the study of adsorption in HSE06 (starting from r2SCAN+rVV10's structures) run on orthorhombic CaIn2SnN4 (No. 31), (110) surface plane finished: HSE06 ΔE_ads(O) = 1.84 eV, HSE06 ΔE_ads(S) = -0.55 eV, E_ads(O) − E_ads(S) (HSE06) = 2.39 eV
r2SCAN meta-GGA run on rhombohedral TaNb4S4 (No. 160), (10-11) surface plane finished: ΔE_ads of undissociated H2 at the r²SCAN level = -0.47 eV
r2SCAN meta-GGA run on orthorhombic Ba8Sn3Sb4O24 (No. 65), (010) surface plane finished: ionisation energy = 5.10 eV
HSE06 hybrid DFT run on monoclinic NdCuO3 (No. 12) (remark: 4f levels left out) finished: calculated band gap = 2.59 eV
r2SCAN meta-GGA run on ZrNb2C3 (Immm) finished: shear modulus μ = 202 GPa, elastic modulus = 489 GPa
r2SCAN meta-GGA run on tetragonal Mn5GeB2 (No. 140) finished: {001} Wulff area fraction = 16 %
r2SCAN meta-GGA run on orthorhombic Ca3NiP2 (No. 62) finished: magnetic moment per atom = 0.00 μ_B/atom
r2SCAN+rVV10 run on monoclinic Cs2AsTe3 (No. 14) finished: formation energy per atom = -0.77 eV atom⁻¹
r2SCAN meta-GGA run on orthorhombic Cr2WMo2O12 (No. 60) finished: crystal density = 4.09 g/cm^3, energy relative to competing phases = 10 meV atom⁻¹, E_coh per atom = 5.79 eV atom⁻¹
DFT-LDA run on rhombohedral ordered ScAs0.5P0.5 (No. 166), (10-14) surface plane finished: surface energy σ = 0.93 J/m^2
r2SCAN meta-GGA run on tetragonal Fe4Ga2B (No. 140) finished: volume per atom = 11.8 Å³/atom
r2SCAN meta-GGA run on tetragonal Ta8Pt2C7 (No. 123) finished: magnetic moment per atom = 0.00 μ_B/atom
r2SCAN meta-GGA run on Fe2NiGa (F-43m) finished: maximum on-site magnetic moment = 2.86 μB, magnetization = 1.32 T, absolute spin polarisation at the Fermi level = 11 %, lowest energy among non-FM spin configurations, referenced to FM = 101 meV per magnetic atom; vs experiment: saturation moment per atom = 1.222 μB (inverse Heusler, Hg2CuTi type, SQUID magnetometry)
r2SCAN+U run on triclinic CaFe15InSi15O48 (No. 1) finished: volume per atom = 11.1 Å³/atom
r2SCAN+U run on rhombohedral LaBi8Fe7(BO3)16 (No. 148) finished: maximum on-site magnetic moment = 4.08 μB, magnetization = 0.07 T, lowest energy among non-FM spin configurations, referenced to FM = -7 meV per magnetic atom
HSEsol run on sulvanite-type Cu3TaS4 finished: magnetic moment per atom = 0.00 μ_B/atom
RPBE run on monoclinic Ti3Se4Br2 (No. 12), (001) surface plane, slab: large finished: N2 adsorption energy (RPBE) = -0.01 eV
r2SCAN meta-GGA run on tetragonal TiTaN2 (No. 123) finished: crystal density = 10.56 g/cm^3, energy relative to competing phases = 154 meV atom⁻¹, E_coh per atom = 7.05 eV atom⁻¹, DOS(E_F) = 0.42 per eV per atom
r2SCAN+rVV10 run on trigonal YGa3Te6 (No. 163), (30-31) surface plane finished: surface energy σ = 0.34 J/m^2
r2SCAN+rVV10 run on orthorhombic YRhO3 (No. 63) finished: formation energy per atom = -2.48 eV atom⁻¹
HSE06+D3 run on tetragonal ZnSnSb2 (No. 122) finished: magnetic moment per atom = 0.00 μ_B/atom
r2SCAN meta-GGA run on TiTa3O6 (R-3) finished: magnetic moment per atom = 0.00 μ_B/atom
r2SCAN meta-GGA run on monoclinic NiPt3Si4 (No. 6) finished: shear modulus μ = 82 GPa, elastic modulus = 215 GPa
an optimally tuned hybrid (PBE-based) run on tetragonal CuZn2GaTe4 (No. 82) finished: tuned short-range exact-exchange mixing parameter = 29.5 %, Wannier spread Ω of the orbital used for tuning = 7.99 Å²